{"compound": "BaBeGeO4", "space_group": "Cm, #8", "system": "on the lattice of BaBeSiO4", "method": "AM05", "computed band gap [eV]": 4.34}
{"compound": "InGa7Se6S2", "space_group": "P3m1, #156", "system": "-2% uniaxial strain along [11-20]", "method": "HSE06+D3(BJ)", "computed band gap [eV]": 1.78}
{"compound": "Sb4Al4P3As5", "space_group": "Cm, #8", "method": "mTASK", "computed band gap [eV]": 0.58}
{"compound": "Na2TaBiO6 (sodium tantalum bismuth oxide)", "space_group": "R3, #146", "system": "-1.6% biaxial strain in the (10-10) plane", "method": "DFT-PBEsol", "remark": "without LO-TO splitting", "highest zone-center phonon frequency [cm⁻¹]": 821}
{"compound": "Ca2CdBr6 (calcium cadmium bromide)", "space_group": "C2/m, #12", "method": "r²SCAN+D3(BJ)", "density [g/cm³]": 3.976, "mean distance to the nearest neighbour [Å]": 2.834, "lattice constant a [Å]": 14.49, "lattice constant b [Å]": 4.141, "lattice constant c [Å]": 9.560, "β of the conventional cell [°]": 101.9}
{"compound": "Ag-Hf-Zn compound Ag2HfZn3", "space_group": "P4/mmm, #123", "method": "DFT (r2SCAN)", "volume [Å³ per atom]": 16.2}
{"compound": "PdCu2", "space_group": "C2/m", "system": "at 4 GPa", "method": "hybrid DFT (HSE06)", "density of states within about 0.2 eV of the Fermi level [states/eV per atom]": 0.208}
{"compound": "NaIn3P2Te2", "space_group": "P-4m2, #115", "system": "on the lattice of NaIn3P2Se2", "method": "hybrid DFT (HSE06)", "computed band gap [eV]": 1.60}
{"compound": "CuV2O6", "space_group": "P-1", "method": "SCAN+rVV10", "largest spin moment on one atom [μB]": 0.683, "experiment": "ordered moment 0.7 μB (triclinic, for Cu, 0 K, powder neutron diffraction with NMR extrapolation)"}
{"compound": "Pb2MgSSe2", "space_group": "Imm2, #44", "method": "DFT (r2SCAN)", "remark": "without LO-TO splitting", "highest zone-center phonon frequency [cm⁻¹]": 217}
{"compound": "In3Ge2Bi2", "space_group": "C2/m, #12", "method": "DFT-PBEsol", "lowest optical phonon at the zone centre (negative if imaginary) [cm⁻¹]": 26.93}
{"compound": "Ta-W compound TaW4", "space_group": "R-3m, #166", "system": "-1% biaxial strain in the (11-20) plane", "method": "HISS", "density of states within about 0.2 eV of the Fermi level [states/eV per atom]": 0.279, "energy relative to the unstrained cell [meV/atom]": 5.928, "mean in-plane stress, positive in tension [GPa]": -5.663}
{"compound": "Hf2ZrVN4 (hafnium zirconium vanadium nitride)", "space_group": "P3m1, #156", "method": "DFT (LDA)", "computed band gap [eV]": 0.00}
{"compound": "Ti4C2SnP", "space_group": "P-6m2, #187", "method": "DFT (r2SCAN)", "formation energy [eV per atom]": -1.01}
{"compound": "MgHgSn2P4 (magnesium mercury tin phosphide)", "space_group": "I-4, #82", "method": "hybrid DFT (HSE06)", "remark": "without LO-TO splitting", "highest zone-center phonon frequency [cm⁻¹]": 367}
{"compound": "Sb4TeSe5", "space_group": "Cm", "method": "BEEF-vdW", "remark": "without LO-TO splitting", "highest zone-center phonon frequency [cm⁻¹]": 193}